First-principles data

P2 S6 Sn1 (space group R3) was studied in r2SCAN, where its volume equals 24.0 Å³/atom. ZnSO4·7H2O (space group P2_12_12_1) was studied in PBE, where its formation energy equals -1.12 eV/atom. In the lab, it shows a formation enthalpy of -3077.8 kJ/mol for ZnSO4(H2O)7 (298 K). Within r2SCAN0, Cl5 K1 Pb2 (space group P2_1/c) (remark: it relaxed far from the starting structure; the highest of several in any direction) is found to have a LO phonon at Γ of 233 cm⁻¹. Within PET-OMat (a learned potential that was trained on PBE), at its own relaxed structure and not DFT's, B4 Nd1 (space group P4/mbm) is found to have a formation energy of -0.55 eV/atom. When it is measured, the formation enthalpy is -0.552 eV per atom (give or take 0.016, at 298 K). Within PBEsol, Cs2 F6 Hf1 (space group P-3m1) (remark: the highest of several in any direction) is found to have a LO phonon at Γ of 523 cm⁻¹. Within rVV10, I2 O6 Pd1 (space group Pbca) is found to have a formation energy of -0.41 eV/atom. Within r2SCAN, demicheleite-(Br) (BiSBr) (space group Pnma) is found to have a formation energy of -0.64 eV/atom. In experiments on BiSBr (Pnma), the formation enthalpy is -168 kJ/mol (give or take 0.02, at 298 K, from decomposition pressures). B1 RbBr was studied in optB86b-vdW, where its bulk modulus equals 15 GPa. In experiments on it, the bulk modulus is 16 GPa (4.2 K). Within rVV10, BaMn2P2 (space group I4/mmm) is found to have a bulk modulus of 86 GPa. Within r2SCAN+D3, klockmannite CuSe (space group P63/mmc) is found to have a lattice constant a of 3.961 Å and a lattice constant c of 17.209 Å. As measured, it has a = 3.938, c = 17.25 Å (klockmannite). Within HSE06, rhombohedral Bi2Te3 (space group R-3m) is found to have a calculated least direct gap of 1.17 eV. In the lab, Bi2Te3 (R-3m) shows a smallest direct gap of 0.18 eV. Cl4 Cu1 Rb2 (space group Cmce) was studied in HSE06, where its elastic constant C33 equals 14.8 GPa, its elastic constant C44 equals 11.5 GPa and its elastic constant C66 equals 5.4 GPa.